## Ba₃ThSe₇ [Imm2]
DFT-PBE results
E_form: -1.7 eV atom⁻¹

## Cs₃Sb₂Br₉ [P-3m1]
optB86b-vdW results
E_form: -1.2 eV atom⁻¹

## MoF5 [C2/m]
DFT-PBE results
remark: it relaxed far from the starting structure
E_form: -2.5 eV atom⁻¹
experimental value: formation enthalpy = -1385 kJ/mol

## gamma-CuBr
vdW-DF3-opt2 results
second-order elastic constant C33: 56.5 GPa
second-order elastic constant C44: 15.9 GPa
second-order elastic constant C66: 15.9 GPa
experimental value: C44 = 14.7 GPa

## xenotime YPO₄ [I4₁/amd]
SCAN results
lattice constant a: 6.889 angstrom
lattice constant c: 6.016 angstrom
experimental value: a = 6.88 Å (H0_3 type)

## Nb₂CAs MAX phase [P6₃/mmc]
optB88-vdW results
remark: the same as without the splitting, since it is a metal in optB88-vdW
ω_max(Γ) with LO-TO splitting: 596 cm^-1

## Ce7Ni3 [P63mc]
BLYP results
lattice constant a: 9.905 angstrom
lattice constant c: 6.201 angstrom

## rock-salt PbSe [Fm-3m]
vdW-DF-cx results
TO(Γ) frequency: 56.5 cm^-1
experimental value: zone-centre TO phonon = 44 cm⁻¹ (NaCl type, 77 K)

## Nd₂Te₃ [Pnma]
rev-vdW-DF2 results
lattice constant a: 12.305 angstrom
b-axis length: 4.403 angstrom
lattice constant c: 11.900 angstrom
experimental value: a = 12.186, b = 4.387, c = 11.869 Å (153 K, diffraction, on the paper's own axes)

## NaCl-type CaSe
r2SCANh results
static k value: 11
experimental value: static permittivity = 7.8

## cubic CaF₂
PBE+D3 results
remark: of the electrons alone, at long wavelengths
refraction index: 1.51
optical birefringence: 0.000
experimental value: refractive index = 1.4338 (cubic, single crystal, at 589 nm, 298 K); CaF2 (Fm-3m): size of the birefringence = 0.0025 (evaporated film, from columnar microstructure, optic axis normal to film)

## ferroelectric NaNO₂
PBEsol, Reuss's bound, as under hydrostatic pressure results
bulk modulus K: 24 GPa
experimental value: bulk modulus = 21.9 GPa (single crystal, X-ray diffraction in a diamond anvil cell)

## EuB₆ [Pm-3m]
HSEsol results
average volume per atom: 10 Å³ per atom
experimental value: volume = 10.51 Å³/atom (diffraction)

## Cr23C6 [Fm-3m]
LAK results
E_form: 0.2 eV atom⁻¹
experimental value: formation enthalpy = -87.2 kcal/mol, or -0.13 eV/atom (298 K)

## AgTaO3 [R3c]
DFT-PBEsol results
E_form: -2.0 eV atom⁻¹

## hcp Er
BLYP results
average volume per atom: 32 Å³ per atom
experimental value: volume = 30.64 Å³/atom (diffraction)

## hexagonal close-packed Ru
DFT-HSE06 results
rigidity modulus μ of the isotropic aggregate: 234 GPa
aggregate Young's modulus: 578 GPa
aggregate Poisson's ratio: 0.238
second-order elastic constant C11: 671 GPa
second-order elastic constant C12: 210 GPa
second-order elastic constant C13: 199 GPa
experimental value: shear modulus = 172.6 GPa, Young's modulus = 414 GPa (static), Poisson's ratio = 0.25 (hcp), C11 = 562.6 GPa (hcp, single crystal, 298 K, adiabatic), C12 = 188 GPa, C13 = 175 GPa (single crystal, 295 K, picosecond acoustics)

## xenotime HoPO₄
HSE06+D3 results
remark: without LO-TO splitting
highest-frequency Γ mode without LO–TO splitting: 1096 cm^-1
experimental value: highest zone-centre phonon = 1055 cm⁻¹ (295 K, micro-Raman)

## CeRu4Sb12 [Im-3]
PBE+D3 results
calculated minimum direct band gap: 0.16 eV
experimental value: optical gap = 0.05 eV (charge hybridization gap, metallic conduction, low temperature, optical conductivity)

## Pd₂Al [Pnma]
r2SCAN-L results
average volume per atom: 15 Å³ per atom

## Li₂GeO₃ [Cmc2₁]
PBE0 results
ω_max(Γ) with LO-TO splitting: 913 cm^-1

## manganocolumbite (MnNb₂O₆)
HSEsol results
calculated E_gap: 3.6 eV

## Y-123 (Ba₂YCu₃O₇)
DFT-PBE results
spin moment per Cu atom: 0.00 μB

## NaCl-type ThN
RPBE results
lattice constant a: 5.198 angstrom
experimental value: a = 5.159 Å (fcc)

## wurtzite ZnS, on the r2SCAN structure
G0W0 and the Wannier-Mott model, for the lowest exciton, which may be dark or indirect results
remark: with the binding by the Wannier–Mott model
calculated optical bandgap: 3.70 eV
experimental value: band gap = 3.91 eV (2H, 2 K, gap at Gamma)

## CsVO₃ [Pbcm]
r2SCAN+rVV10 results
E_coh: 5.44 eV atom⁻¹

## C16 Zr2Ni [I4/mcm]
PBEsol, at 300 K with vibrations, on the crystal relaxed again in that results
average volume per atom: 18 Å³ per atom
experimental value: volume = 18.32 Å³/atom (diffraction)

## chalcopyrite CuGaS₂ [I-42d]
revPBE results
second-order elastic constant C33: 99.0 GPa
second-order elastic constant C44: 47.8 GPa
second-order elastic constant C66: 48.1 GPa

## TiMn₂ [P6₃/mmc]
BEEF-vdW results
average volume per atom: 13 Å³ per atom
experimental value: volume = 13.27 Å³/atom (diffraction)

## columbite-type MgNb₂O₆
revPBE+D3 results
calculated E_gap: 3.7 eV
experimental value: optical gap = 4.2 eV (single crystal, 15 K, optical absorption edge)

## cubic perovskite CaTiO₃
PET-OMat (a learned potential that was trained on PBE), at its own relaxed structure and not DFT's results
E_form: -3.1 eV atom⁻¹
experimental value: CaTiO3 (perovskite, Pnma): formation enthalpy = -1661 kJ/mol (298.15 K)

## jeppeite (K₂Ti₆O₁₃) [C2/m]
DFT-r2SCAN results
lattice constant a: 15.621 angstrom
b-axis length: 3.785 angstrom
lattice constant c: 9.135 angstrom
beta: 99.78 degrees